First-principles data

PBEsol run on Ge5 Pb1 Si2 (Pmm2) finished: Debye temperature from elastic wave velocities = 315.7 K
r2SCAN0 run on Mg1 Pb1 S4 Sn1 Zn1 (P2/m) finished: calculated E_gap = 1.11 eV
PBEsol run on Ag8 Ca2 Hg1 Zn1 (P-6m2), same cell size and shape as Sr2Ag8ZnHg (remark: without LO-TO splitting) finished: highest optical phonon frequency at Γ = 216 cm-1
r2SCAN+D3(BJ)-ATM run on Al1 Ga2 In2 P5 (Imm2) finished: hole effective mass m_h* harmonically averaged over directions = 0.256 m_0
r2SCAN run on As1 P3 Pt2 (P2_1) finished: density = 9.512 g cm⁻³, mean nearest-neighbour (NN) spacing = 2.289 angstrom, lattice constant a = 5.797 angstrom, b-axis lattice constant = 5.796 angstrom, c = 5.799 angstrom, β angle of the conventional unit cell = 90.67 deg
r2SCAN+rVV10 run on hexagonal Pd2Ge (P-62m) finished: D(E) averaged from about 0.4 eV below to about 0.4 eV above E_F = 0.230 states/eV per atom
RPA@r2SCAN run on NbRuPtPd (Pmmm) finished: E_form = -0.45 eV atom⁻¹
rMS-RPBEl run on TiCuSiP (P4/nmm), on the lattice of ZrCuSiP finished: D(E) averaged from about 0.2 eV below to about 0.2 eV above E_F = 0.252 states/eV per atom
r2SCAN run on L12-ordered Fe3Pt, ε_biax = +2.4% in the (110) plane finished: magnetic moment = 2.34 μB per atom; vs observed: unstrained Fe3Pt (Cu3Au (L1_2) type, ordered, Pm-3m): saturation moment per atom 2.2 μB (extrapolated to 0 K, magnetization)
PET-OMat-S (machine-learned potential) run on Ge1 S4 Se4 Si3 (P1) finished: E_form = -0.47 eV atom⁻¹
r2SCAN run on Ca4 Cd1 Mg1 Pd4 (C2/m) finished: D(E) averaged from about 0.4 eV below to about 0.4 eV above E_F = 0.411 states/eV per atom, max. Γ phonon freq. (computed cell) = 284.2 cm-1, mixing energy relative to Ca2MgPd2 and Ca2CdPd2 in the Immm structure = 0.252 meV/atom
r2SCAN run on Al1 Be1 Ga1 Se4 (I-4), +1.6% biaxial strain in (001), no Poisson relaxation finished: lowest optical phonon frequency at Γ (imaginary shown as negative) = 96.88 cm-1
PET-MAD-S 1.6 (machine-learned potential) run on Br6 Li1 Rb1 Te1 (P312) finished: E_form = -1.21 eV atom⁻¹
WC run on F6 Li1 Na1 Ti1 (P312) finished: volume per atom = 11.7 Å³ per atom
HSE06 run on MgZn3O4 (Cmmm), -3.6% uniaxial strain along [100] finished: calculated lowest direct bandgap = 3.193 eV; vs observed: Mg0.25Zn0.75O (alloy, wurtzite, P63mc): band gap 3.8 eV (film, 300 K, optical absorption)
PBEsol run on Al1 Cu1 Pt1 (P-3m1) finished: E_form = -0.63 eV atom⁻¹
r2SCAN run on Ni1 Pd1 Ti5 V1 (Pmm2), ε_biax = +4.5% in the (100) plane finished: lowest optical phonon frequency at Γ (imaginary shown as negative) = 128.1 cm-1
PET-OMAD-S (machine-learned potential) run on MgTiRhTl (F-43m) finished: modulus of rigidity (Hill average) = 15.45 GPa, Young's modulus E in the Hill approximation = 44.49 GPa, C11 = 131.7 GPa, C12 = 120.6 GPa, C44 = 29.76 GPa, ν_H = 0.440
HISS run on Al1 In3 N3 Sb1 (P3m1) finished: bulk elastic modulus = 112 GPa
SCAN+rVV10 run on Ge1 In1 Mn2 (P4/mmm) (remark: doubtful: it relaxed to a cell whose proportions differ from the given one's by over 8%) finished: volume per atom = 15.9 Å³ per atom
LDA run on TlSiTe3 (C2/m) finished: volume per atom = 30.6 Å³ per atom
HSE06 run on Na2Mg2AsBi (P4mm) finished: calculated E_gap = 0.84 eV
r2SCAN+D3(BJ)-ATM run on Lu1 Rb2 S4 Sc1 (P2/m) finished: lowest optical phonon frequency at Γ (imaginary shown as negative) = 66.81 cm-1, ε_∞ (isotropic average) = 4.858, orientationally averaged refractive index in the long-wavelength limit = 2.204
HSE06 run on Ag1 Zn5 (P4/mmm) finished: D(E) averaged from about 0.2 eV below to about 0.2 eV above E_F = 0.231 states/eV per atom
r2SCAN+rVV10 run on Ta2NbSnS8 (Pmm2) finished: E_form = -0.96 eV atom⁻¹
HSE06 run on Br3 Cl1 Cs2 Hg1 (Immm), ε_biax = -1% in the (100) plane finished: calculated E_gap = 2.17 eV
MACE-MPA-0 (machine-learned potential) run on Al1 Ga2 In1 Sb4 (C2/m) finished: lowest optical phonon frequency at Γ (imaginary shown as negative) = 43.84 cm-1
r2SCAN+rVV10 run on Bi2 Ge1 Sb2 Te7 (P-3m1) finished: m_e* = 0.19 m_0
Hartree-Fock run on B1 Br1 Cd2 Cl1 K1 O3 (R3), same cell size and shape as RbCd2BO3BrCl (remark: without LO-TO splitting) finished: highest optical phonon frequency at Γ = 1313 cm-1
r2SCAN+rVV10 run on Cu5 Os1 (Cmmm) finished: volume per atom = 11.8 Å³ per atom
MS0 run on Ge1 S1 Se5 Sn2 (P3m1) (remark: doubtful: it includes the strain energy of another functional's geometry) finished: E_form = -0.23 eV atom⁻¹
SevenNet-l3i5 (machine-learned potential) run on Ir2Pt (Immm), on the lattice of Ir2Ni (remark: without LO-TO splitting) finished: highest optical phonon frequency at Γ = 207 cm-1